Calculated properties

[PBEsol] ordered In0.5Ga0.5As in No. 8: average volume per atom = 25.4 Å³ per atom
[PBE] PtNi3Si4 in No. 65 (remark: doubtful: it includes the strain energy of another functional's geometry): ΔE_f = -0.23 eV atom⁻¹
[MACE-MPA-0 (machine-learned potential)] LiTiO3 in No. 99: shear modulus (VRH average) = 32.04 GPa, E_VRH = 87.84 GPa, elastic stiffness coefficient c11 = 233.1 GPa, elastic stiffness coefficient c12 = 40.86 GPa, elastic stiffness coefficient c13 = 62.86 GPa, elastic stiffness coefficient c33 = 222.4 GPa
[vdW-DF] CuO2 in No. 63: density of electronic states g(E) within roughly 0.2 eV on either side of the Fermi level = 1.023 states/eV per atom
[LDA] HfPtS2Se2 in No. 156 (remark: doubtful: the gap is so narrow that the bands may be crossed or inverted): computed band gap = 0.12 eV
[PBE+rVV10L] Li2ZrMoO6 in R3: hole eff. mass (directional harmonic avg.) = 2.030 m0
[PBEsol] Mg3P2 in No. 164, -0.5% biaxial strain in the (0001) plane: static ε_r = 20.6
[revTPSS] NiGe2 in No. 64 (remark: doubtful: it includes the strain energy of another functional's geometry): ΔE_f = -0.27 eV atom⁻¹
[PBE] InGa3AlN5 in Cm, +1% uniaxial strain along [100]: strain energy per atom = 1.087 meV atom⁻¹, axial stress under uniaxial loading (tensile positive) = 2.942 GPa
[PBE] BaCaRu2O6 in Amm2: volumetric mass density = 6.253 g/cm³, average nearest-neighbor distance = 2.105 angstrom, unit cell dimension a = 7.939 angstrom, b-axis length = 5.622 angstrom, lattice constant c = 5.658 angstrom, Ru-site bond length averaged over the 6 nearest neighbours = 1.994 angstrom
[PBEsol] GaAl5P6 in No. 8, +3% biaxial strain in the (100) plane, other dimensions held: average nearest-neighbor distance = 2.413 angstrom, shortest Al–neighbor distance in the first coordination shell = 2.413 angstrom, d_max from Al to its first coordination shell = 2.418 angstrom
[SevenNet-0 (machine-learned potential)] CaAgGaSb2 in No. 156, +1% biaxial strain in the (10-10) plane: average volume per atom = 28.0 Å³ per atom
[PBE] ordered Sn0.25Si0.75C in No. 156 (remark: doubtful: it includes the strain energy of another functional's geometry): ΔE_f = 0.17 eV atom⁻¹
[PBEsol] RhCuAl2 in No. 123, +2% biaxial strain in the (001) plane: unit cell dimension a = 3.031 angstrom, lattice constant c = 5.807 angstrom, volumetric mass density = 6.862 g/cm³, average nearest-neighbor distance = 2.587 angstrom, shortest Al–neighbor distance in the first coordination shell = 2.585 angstrom, d_max from Al to its first coordination shell = 2.592 angstrom
[MACE-MPA-0 (machine-learned potential)] SrPbSn2O6 in P4/mmm: softest optical mode frequency at q = 0 (negative if unstable) = -95.82 cm-1
[PET-OMat-S (machine-learned potential)] ZrTi4V2N7 in No. 160, +1% biaxial strain in the (0001) plane: strain energy per atom = 2.541 meV atom⁻¹, mean in-plane stress σ_∥ (positive = tensile) = 4.026 GPa
[PET-MAD-S 1.6 (machine-learned potential)] WSi3C4 in P3m1: ΔE_f = -0.04 eV atom⁻¹
[LDA] TaMoS2Se2 in No. 156 (remark: doubtful: it includes the strain energy of another functional's geometry): ΔE_f = -0.97 eV atom⁻¹
[PBEsol] 4H-ZnS in P63mc, -1.5% biaxial strain in the (0001) plane: strain energy per atom = 4.645 meV atom⁻¹, mean in-plane stress σ_∥ (positive = tensile) = -2.454 GPa
[GFN1-xTB (tight binding)] ordered Si0.5Ge0.5 in No. 187: average volume per atom = 23.2 Å³ per atom
[PBE] ordered Hf0.5Ti0.5O2 in No. 8, +2% biaxial strain in the (010) plane: average volume per atom = 14.0 Å³ per atom
[GFN1-xTB (tight binding)] ordered In0.125Ga0.875P0.625As0.375 in No. 8, -1% uniaxial strain along [010]: average volume per atom = 23.1 Å³ per atom
[PBE] SrCo3Ni2Sn in No. 194: highest spin moment of any atom = 1.410 Bohr magnetons
[PBE+D3(BJ)] Ti2Pd3AlCl2 in No. 119: average volume per atom = 18.3 Å³ per atom
[PBEsol] MgCo6Ga6 in No. 191: total magnetic moment per atom = 0.24 μ_B/atom
[MACE-MPA-0 (machine-learned potential)] YSc2In2N5 in No. 166: elastic stiffness coefficient c44 = 82.27 GPa
[AM05] CuScO2 in No. 123: average volume per atom = 10.3 Å³ per atom; vs expt.: CuScO2 (P63/mmc): volume 12.77 Å³/atom (100 K, diffraction)
[PBEsol] Cs2SiF6 in Fm-3m, at 5 GPa (remark: without LO-TO splitting): ω_max(Γ) = 724 cm-1
[HSE06] orthorhombic GeSe, +1.5% uniaxial strain along [001], other dimensions held: computed E_g (direct) = 1.493 eV; vs expt.: unstrained GeSe (Pnma): smallest direct gap 1.15 eV (single crystal, room-temperature absorption)
[LDA] MnBr2 in C2/m, +1.6% biaxial strain in the (001) plane, other dimensions held (remark: doubtful): hole eff. mass (directional harmonic avg.) = 1.492 m0
[PBEsol] BaBi2Te4, sheet, on the lattice of PbBi2Te4: average nearest-neighbor distance = 3.150 angstrom, vertical height h between the lowest and highest atoms = 11.91 angstrom, Ba-site bond length averaged over the 6 nearest neighbours = 3.392 angstrom
[PET-OMAD-S (machine-learned potential)] vacancy-ordered double perovskite K2TiCl6, -1.6% uniaxial strain along [110]: average volume per atom = 25.4 Å³ per atom; vs expt.: unstrained K2TiCl6 (Fm-3m): volume 26.08 Å³/atom (diffraction)